Calculated properties

Calculations on intermetallic Au₃In (Pm3̄m, cubic) with LDA yield a volume of 17.5 Å³ per atom. Experiment gives Au3In (Pmmn) a volume of 17.98 Å³/atom (diffraction).